Formula & Symmetry & Case & Method & Remark & Result & experimental value \\
\hline
chalcopyrite magnesium silicon arsenide & - & - & HSE06 & - & HSE06 hole complexity factor 0.9; minimum effective mass of holes over all directions at the HSE06 level 0.25 m_0; largest eigenvalue of the HSE06 hole effective mass tensor 0.53 m_0; smallest HSE06 direct gap between the top two valence bands near the band edge 0.19 eV; assured N_v*K* for holes (HSE06) 0.9; assured hole DOS mass m_dh calculated with the HSE06 hybrid functional 0.36 m_0 & - \\
Cu₁₂Sb₃AsS₁₆ & Amm2 & (010) surface plane & r²SCAN & - & surface formation energy 0.30 J/m2 & - \\
TmCuPb & P6₃mc & (202̄3) surface plane & r²SCAN & - & surface formation energy 1.27 J/m2 & - \\
tetragonal yttrium lithium fluoride & - & - & r²SCAN & - & mean atomic volume 11.9 Å3/atom & volume 11.93 Å³/atom (diffraction) \\
Ca2Pt7AlP3 & I-4m2 & - & r²SCAN & - & mean atomic volume 16.7 Å3/atom & - \\
KCuPtSe₅ & P2₁/m & - & r2SCAN+rVV10 & - & computed band gap E_g 1.18 eV & - \\
Ge₃TeSe₂ & Cmc2₁ & - & HSE06+D3 & - & computed band gap E_g 0.00 eV & - \\
Nd2W3O12 & C2/c & - & HSE06 & 4f moments left out & net magnetization 0.00 μ_B/atom & - \\
ScCo3C & Pm-3m & - & r²SCAN & - & net magnetization 0.64 μ_B/atom & - \\
Ca₁₂(SeO)(O₂)₅F₁₂ & P1 & - & r²SCAN & - & heat of formation -3.12 eV atom⁻¹ & - \\
zircon-type lutetium orthovanadate & I4₁/amd & (100) surface plane & r²SCAN & - & ionization potential (IP) 7.68 eV & - \\
ErSi & Pnma & - & r²SCAN & - & heat of formation -0.90 eV atom⁻¹ & - \\